DFT results

Crystal & measured & Theory & Remark & Result \\
\hline
low cristobalite (SiO$_2$) & formation enthalpy -908.3 kJ/mol (298 K) & PBE+D3 & doubtful: it includes the strain energy of another functional's geometry & formation energy per atom -2.87 eV/atom \\
B2 BeCo & - & r²SCAN & - & magnetic moment per atom 0.23 μB per atom \\